formula	symmetry	theory	remark	volume [A^3/atom]	experiment
Ga$_2$In$_3$AlTe$_6$	Cm	DFT-LDA	-	27	-
SrCaNF	R3m	r2SCAN+SOC	-	17	-
WV$_2$Si$_5$Ge	C2	DFT (PBEsol)	-	13	-
RuTiSr$_2$O$_6$	P4/mmm	SevenNet-0 (machine-learned potential)	-	12	-
LaPt2Ge	Cmcm	DFT (PBEsol)	-	20	-
Al$_6$CuAgNi$_2$	P3m1	r2SCAN meta-GGA	-	15	-
Cd4ZnSe2S2Te	C2	SevenNet-0 (machine-learned potential)	-	28	-
OsCrKO$_6$	P312	MACE-MPA-0 (machine-learned potential)	not the ground state	16	-
Ba3SrSn2O8	Amm2	HSE06 hybrid DFT	-	16	-
TiPt$_2$Ni$_2$Si$_3$	P2	r2SCAN meta-GGA	-	13	-
TlO$_3$Cl	R3m	BEEF-vdW	doubtful: it relaxed to a cell whose proportions differ from the given one's by over 8%	20	-
GeS$_2$	P4$_2$/nmc	MACE-MPA-0+D3(BJ) (machine-learned potential)	-	22	GeS2 (I-42d): volume = 22.88 Å³/atom (diffraction)
GaIn$_3$Se$_3$S	P1	r2SCAN+D3(BJ)	-	27	-
Sn$_2$ZrSe$_6$	R$\bar{3}$	rVV10	doubtful: it relaxed to a cell whose proportions differ from the given one's by over 8%	27	-
Ga$_3$CdPd$_8$	P1	r2SCAN+D3(BJ)	-	15	-
MgZn3In4As4Se4	R3m	PET-OMat-S (machine-learned potential)	-	27	-
AgSr$_4$	Fdd2	PET-OMat-S (machine-learned potential)	-	49	-
Li$_4$Rb$_3$KTe$_4$	I4mm	r2SCAN meta-GGA	-	32	-
MnSrSi	P4/nmm	DFT (PBEsol)	-	23	-
Al$_5$CuNi$_2$	P2	EAM (force field)	-	15	-
Ac$_4$Mg$_4$Ge$_4$IBr$_3$	Pm	rev-vdW-DF2	-	31	-
Hg$_5$CdS$_2$Se$_2$Te$_2$	C2	DFT (PBEsol)	doubtful: it relaxed to a cell whose proportions differ from the given one's by over 8%	29	-
AlY$_4$Se$_2$	Cmcm	r2SCAN meta-GGA	-	26	-
Sc$_8$C$_2$N$_3$	C2/m	PET-OMAD-S (machine-learned potential)	-	15	-